[r2SCAN] IrPtSb3 (space group R-3): V/N = 23 A^3/atom
[r2SCAN+U] CrIr2V3O12 (space group Cmm2, No. 35): V/N = 10 A^3/atom
[r2SCAN] Hf15SiO32 (space group I-4, No. 82), spin polarisation off: V/N = 11 A^3/atom
[r2SCAN] Nb2AlB6 (space group P6/mmm, No. 191): V/N = 9 A^3/atom
[r2SCAN+rVV10] HgCdZn (space group P3m1, No. 156): V/N = 20 A^3/atom
[r2SCAN] Ta3C2P (space group R3m): V/N = 13 A^3/atom
[r2SCAN0] Cs2GeO3 (space group Cmcm): V/N = 22 A^3/atom; vs experimental value: Cs2GeO3 (P21/c): volume = 22.51 Å³/atom (diffraction)
[HSE06] MgTi4Ni4ZnGe5 (space group R3m, No. 160): V/N = 15 A^3/atom
[r2SCAN] Mn2Fe2AsS (space group Cmcm): V/N = 15 A^3/atom
[r2SCAN] pyrite-type GeN2 (space group Pa-3, No. 205): V/N = 9 A^3/atom
[HSE06] pyrite-type magnesium ditelluride: V/N = 29 A^3/atom; vs experimental value: volume = 28.89 Å³/atom (diffraction)
[r2SCAN+rVV10] NbOF (space group P6_3mc, No. 186): V/N = 12 A^3/atom
[r2SCANh] NaNbO3 (sodium niobate) (space group R3c, No. 161): V/N = 12 A^3/atom; vs experimental value: volume = 11.93 Å³/atom (84 K, diffraction)
[r2SCAN] Dy6TeO12 (space group P2_1/c, No. 14): V/N = 14 A^3/atom
[r2SCAN+rVV10] BaCdSbF (space group P4/nmm, No. 129): V/N = 25 A^3/atom; vs experimental value: volume = 25.53 Å³/atom (200 K, diffraction)
[r2SCAN] Hf2TeSe3 (space group Pm): V/N = 28 A^3/atom
[r2SCAN] Sn4As (space group R-3m, No. 166): V/N = 27 A^3/atom
[r2SCAN] TbScSe2 (space group P-3m1, No. 164): V/N = 23 A^3/atom
[rev-vdW-DF2] MgSn2F6 (space group Pmn21): V/N = 16 A^3/atom
[r2SCAN] Ta2Hg (space group I4/mmm, No. 139): V/N = 19 A^3/atom
[r2SCAN] SrCa3Al3Si5 (space group P-6m2, No. 187): V/N = 22 A^3/atom
[r2SCAN+rVV10] ordered HgAs0.75P1.25 (space group P1, No. 1): V/N = 24 A^3/atom
[r2SCAN] Hf3Be4C5 (space group R-3m): V/N = 10 A^3/atom
[r2SCAN+rVV10] CsGeCl3 (cesium germanium chloride) (space group Cmc2_1, No. 36): V/N = 31 A^3/atom
[HSE06] cubic nickel diphosphide (space group Pa-3, No. 205): V/N = 13 A^3/atom; vs experimental value: NiP2 (C2/c): volume = 14.50 Å³/atom (diffraction)
[HSE06+D3] SnGeO3 (space group R-3, No. 148): V/N = 14 A^3/atom
[rev-vdW-DF2] Tl2SrTe2 (space group R-3m): V/N = 37 A^3/atom
[r2SCAN] TiCoBe2 (space group I4/mmm, No. 139): V/N = 10 A^3/atom
[r2SCAN] SrGa2N2 (space group R-3m): V/N = 14 A^3/atom
[r2SCAN] CaPd2Cd (space group I4/mmm, No. 139): V/N = 19 A^3/atom
[r2SCAN+U] MgBeO2 (space group P3m1, No. 156): V/N = 8 A^3/atom
[r2SCAN] NH4LiZnBr4 (space group Pna2_1, No. 33): V/N = 22 A^3/atom